First-principles data

Within r2SCAN+rVV10, K<sub>2</sub>Ti<sub>3</sub>O<sub>7</sub> (potassium titanium oxide) (space group P2<sub>1</sub>/m) is found to have a volume of 13.2 Å³ per atom.
Ti<sub>2</sub>NbGaB<sub>4</sub> (titanium niobium gallium boride) (space group P3m1) was studied in PBE, where its volume equals 10.9 Å³ per atom.
cesium dibromochloride (space group R3m) was studied in r2SCAN+rVV10, where its volume equals 34.0 Å³ per atom.
Within r2SCAN+rVV10, CsSnF3 (space group R3m) is found to have a volume of 21.8 Å³ per atom. When CsSnF3 (P21/c) is measured, the volume is 22.72 Å³/atom (296 K, diffraction).
Within r2SCAN, D022 TaPd3 (space group I4/mmm) is found to have a volume of 15.2 Å³ per atom. In experiments on it, the volume is 15.01 Å³/atom (diffraction).
Within HSE06, Sn<sub>2</sub>TaF<sub>9</sub> (tin tantalum fluoride) (space group P-3m1) is found to have a volume of 19.2 Å³ per atom.
Within r2SCAN, CaLaRh<sub>2</sub>P<sub>2</sub> (calcium lanthanum rhodium phosphide) (space group Imm2) is found to have a volume of 19.9 Å³ per atom.
Within r2SCAN, La<sub>2</sub>CaO<sub>3</sub>Te (space group C2/m) is found to have a volume of 21.2 Å³ per atom.